Task: estimate the PBEsol result for ZrSi3O8 [Cmmm].
Answer: electron effective mass 0.88 m_e

Q: What does GFN1-xTB (tight binding) give for ordered Si0.5Ge0.25Sn0.25 [P3m1] ((0001)-plane biaxial strain: -1.5%)?
A: The V/N is 25 Å³/atom.

Task: estimate the PBEsol+U result for Ag2S [Cmcm] (remark: doubtful: it relaxed to a cell whose proportions differ from the given one's by over 8%).
Answer: V/N 19 Å³/atom
As measured, Ag2S (P21/c) has a volume of 18.90 Å³/atom (diffraction).

Q: What does HSE06@PBE give for SnGeTe2 [Cm] (-1.5% biaxial strain in the (100) plane) (remark: doubtful: the step to a band edge, which was taken from another method's bands, may not hold here)?
A: The calculated minimum vertical band gap is 0.372 eV.

Q: What does PET-OMat-S (machine-learned potential) give for MgAl2O4 [Imma] (+2.4% biaxial strain in the (010) plane, other dimensions held) (remark: without LO-TO splitting)?
A: The highest optical phonon frequency at Γ is 699 cm⁻¹.
When unstrained MgAl2O4 (cubic spinel, Fd-3m) is measured, the highest zone-centre phonon is 768 cm⁻¹ (single crystal, confocal Raman).

Q: What does MACE-MPA-0 (machine-learned potential) give for ScInGa2O6 [R3]?
A: The Hill-averaged shear modulus GH is 70.41 GPa, the E_VRH is 184.1 GPa, the elastic stiffness constant C11 is 291.7 GPa, the elastic stiffness constant C12 is 142.6 GPa, the elastic stiffness constant C13 is 92.35 GPa and the elastic stiffness constant C33 is 224.0 GPa.

Task: estimate the PBEsol result for Ti2NbVN4 [R3m] ((10-10)-plane biaxial strain: -1.5%).
Answer: (10-10) out-of-plane strain 1.217 %

Task: estimate the PBE result for rock-salt RbI [Fm-3m] (at 1 GPa) (remark: without LO-TO splitting).
Answer: highest optical phonon frequency at Γ 80 cm⁻¹
Experiment gives RbI (Fm-3m) a highest zone-centre phonon of 76 cm⁻¹ (film, far-infrared transmission).

Task: estimate the PBEsol result for Ag2InGaO4 [P2/m].
Answer: hole effective mass mh* harmonically averaged over directions 0.658 m_e, Hill-averaged shear modulus GH 38.97 GPa, E_VRH 106.8 GPa, Voigt-Reuss-Hill Poisson ratio ν_VRH 0.371 and longitudinal acoustic velocity (polycrystalline average) 5.104 km/s

Task: estimate the SevenNet-l3i5 (machine-learned potential) result for Sn2TiZrO6 [P4/mmm].
Answer: V/N 14 Å³/atom

Q: What does HSE06@PBE give for Ba3Zr2SnO9 [P4/mmm] (at 4 GPa)?
A: The calculated minimum vertical band gap is 4.822 eV.

Task: estimate the RPBE result for MgSnN2 [P3m1] (at 16 GPa) (remark: without LO-TO splitting).
Answer: highest optical phonon frequency at Γ 687 cm⁻¹

Q: What does PBE give for ordered Mg0.75Zn0.25Se [P-43m]?
A: The min. optical phonon freq. at Γ (imag. as negative) is 77.07 cm⁻¹, the average high-frequency dielectric constant is 5.200, the directionally averaged long-wavelength refractive index is 2.280 and the extraordinary minus ordinary refractive index is 0.000.

Q: What does PW91 give for bcc Bi (at 0.5 GPa)?
A: The N(EF) is 0.683 states/eV per atom and the average Fermi velocity is 13.21 10⁵ m/s.

Task: estimate the LDA result for SiO2 [P6_222].
Answer: calculated E_gap 5.5 eV
In the lab, SiO2 (amorphous, fused silica) shows a band gap of 9.0 eV (298 K).

Task: estimate the r2SCAN result for rock-salt KBr (at 2 GPa).
Answer: calculated E_gap 5.4 eV
As measured, KBr (Fm-3m) at ambient pressure has a band gap of 7.4 eV.

Q: What does rSCAN give for LaTi2TaO8 [I-4m2]?
A: The electron effective mass is 1.14 m_e.

Q: What does PBE give for ScBiFe2O6 [R3]?
A: The calculated E_gap is 0.0 eV.

Task: estimate the PBEsol result for ZrSSe [Cm].
Answer: V/N 24 Å³/atom

Q: What does PBE+U give for SnGeSi2O8 [Immm]?
A: The V/N is 10 Å³/atom.

Task: estimate the MS2 result for RuNiGeSi [Pmn2_1] (remark: doubtful: it includes the strain energy of another functional's geometry).
Answer: E_form -0.4 eV/atom

Task: estimate the r²SCAN+D3(BJ) result for AlB3N4 [P-6m2] (at 4 GPa).
Answer: electron effective mass 0.57 m_e

Task: estimate the revPBE result for B1 PbS (+2.4% axial strain in the [001] direction).
Answer: strain energy per atom 5.260 meV/atom and uniaxial stress σ (positive in tension) 2.349 GPa

Task: estimate the PBEsol result for ordered InP0.375As0.625 [Pm] (50% unlike-species pairs, Pm ordering).
Answer: calculated E_gap 0.0 eV